Computed values

At the PBE+D3(BJ) level, Cu3TeS3Cl in R3m (-1.6% biaxial strain in the (10-10) plane) (remark: doubtful) shows a hole mass (harmonic mean over directions) of 0.887 m_e. According to LDA, hexagonal ZrTi5 in P-6m2, #187 has a density of states within about 0.2 eV of the Fermi level of 1.046 states/eV per atom. According to PET-OMAD-S (machine-learned potential), fluorite-type CoSi2 in Fm-3m (-0.75% biaxial strain in the (111) plane) (remark: without LO-TO splitting) has a highest zone-center phonon frequency of 346 cm⁻¹. At the LDA level, Sn2SSe in Pmn21 (at 1.5 GPa) (remark: without LO-TO splitting) shows a highest zone-center phonon frequency of 250 cm⁻¹. According to PBE, hexagonal Co5Ru3 in P-6m2, #187 has a density of 10.15 g/cm³, a mean distance to the nearest neighbour of 2.525 Å, a lattice constant a of 2.621 Å, a lattice constant c of 16.44 Å and a mean distance from the Ru site to its 12 nearest neighbours of 2.629 Å. According to PET-OMAD-S (machine-learned potential), monoclinic Ta6CN5 in P2/m, #10 has a volume of 10.6 Å³ per atom. Experiment gives SiO2 (P3221) a highest zone-centre phonon of 1157 cm⁻¹ (1.5 K, infrared reflectivity fit). At the PBEsol level, α-quartz SiO2 in P3221, #154 (remark: without LO-TO splitting) shows a highest zone-center phonon frequency of 1140 cm⁻¹. According to PBE, hexagonal TaCrC2 in P-6m2, #187 has a density of states within about 0.2 eV of the Fermi level of 0.678 states/eV per atom and a mean Fermi velocity of 3.460 10⁵ m/s.